## Y3ScO6 in R3
HSE06 results
calculated VBM–CBM gap: 6.21 eV

## Tl₂Ni₃Se₄ in Fmmm, orthorhombic
HSE06 results
longest Tl–X distance (X = first-shell neighbor): 3.912 Å

## Mo₆Al₇ in R3̄m, rhombohedral, [0001] axis strained uniaxially by -1%
HSE06 results
calculated VBM–CBM gap: 0.00 eV

## C7H8N4S in P21, at 2 GPa
HSE06+D3 results
volume: 8.8 Å³ per atom
lab value: C7H8N4S (P21) at ambient pressure: volume 10.49 Å³/atom (296 K, diffraction)

## CaAg₂SnS₄ in I222, orthorhombic
PET-OMAD-S (machine-learned potential) results
remark: doubtful: it relaxed to a cell whose proportions differ from the given one's by over 8%
minimum optical phonon frequency ω_min at the Γ point (imaginary modes negative): 46.97 1/cm

## Sc₃YN₂ in P6₃/mmc, hexagonal, under 2 GPa pressure
r2SCAN results
relative change in volume ΔV/V0: -2.027 %

## MnCo₂Pd in P3m1, trigonal
r2SCAN results
total magnetic moment per atom: 1.99 μB/atom

## Zr₂MnIr₂CuAl₂ in Fmm2, orthorhombic
MS-PBEl results
calculated VBM–CBM gap: 0.00 eV

## Ti₄S₄Se₃Te in P3m1, trigonal
r2SCAN+rVV10 results
density of states N(E) averaged over approximately EF ± 0.4 eV: 0.352 states/eV per atom

## AgAlSiTe4 in I-4
B1WC results
calculated smallest valence-to-conduction band gap at the same k-point: 2.518 eV

## Ti₂VPd₁₂ in I4/m, tetragonal
PBEsol results
total magnetic moment per atom: 0.12 μB/atom

## Hf₂Ti₂SnS₁₀ in C2/m, monoclinic, under 4 GPa pressure
HSE06+D3(BJ) results
calculated VBM–CBM gap: 0.78 eV

## Fe₂Co₅Ni₅ in C2/m, monoclinic, -1% biaxial strain parallel to (010)
PBEsol results
total magnetic moment per atom: 1.36 μB/atom

## MgHg₃Se₃Te in P3m1, trigonal
PET-OMAD-S+D3(BJ) (machine-learned potential) results
ΔEf: -0.35 eV per atom

## C3H3BrN2O3 in P21/m, +1% biaxial strain in the (100) plane
MACE-MPA-0+D3(BJ) (machine-learned potential) results
volume: 13.4 Å³ per atom

## Sb₂S₃ (antimony trisulfide) in P2₁/m, monoclinic
r2SCAN+D3(BJ) results
photon energy at which the absorption coefficient reaches 10 μm⁻¹: 1.601 eV
reflectivity at 589 nm: 47.02 %
real refractive index (589 nm): 4.556
k (589 nm): 1.879
real refractive index (193 nm): 1.287
k (193 nm): 1.962
lab value: Sb2S3 (amorphous): refractive index 2.943 (at 800 nm, ellipsometry)

## ZrNbSi₂Bi₂ in P4mm, tetragonal, [001] axis strained uniaxially by +2.4%
r2SCAN results
mean ε_trans: -0.652 %

## Pt2Zn4InSi in P-6m2
HSE06 results
calculated VBM–CBM gap: 0.00 eV

## Cr₃WB₄ in Pc, monoclinic, +2.4% (001) biaxial strain, out-of-plane dimension fixed
MGGAC results
density of states N(E) averaged over approximately EF ± 0.4 eV: 0.575 states/eV per atom

## K₂UBr₆ in Fm3̄m, cubic
HSE06 results
remark: doubtful
calculated VBM–CBM gap: 0.00 eV

## HfTi₂PdNi₃P₄ in Pm, monoclinic, -2% biaxial strain parallel to (001)
r2SCAN results
longest Pd–X distance (X = first-shell neighbor): 3.015 Å
lattice strain Δd/d0 of the (001) planes: 1.556 %

## VFe₂Al in Fm3̄m, cubic, +1% (001) biaxial strain, out-of-plane dimension fixed
PBEsol results
density of states N(E) averaged over approximately EF ± 0.2 eV: 0.108 states/eV per atom
energy relative to the unstrained structure: 3.879 meV atom⁻¹
average in-plane stress (σxx + σyy)/2 (tensile > 0): 5.526 GPa

## Cs₂PtTeO₆ in P3̄m1, trigonal
B3LYP results
calculated smallest valence-to-conduction band gap at the same k-point: 4.901 eV

## Bi₂SeO₆ in Cmce, orthorhombic, constrained to the Bi₂TeO₆ lattice
r2SCAN results
photon energy at which the absorption coefficient reaches 10 μm⁻¹: 1.989 eV
reflectivity at 589 nm: 24.27 %
real refractive index (589 nm): 2.827
k (589 nm): 0.535
real refractive index (193 nm): 2.586
k (193 nm): 1.440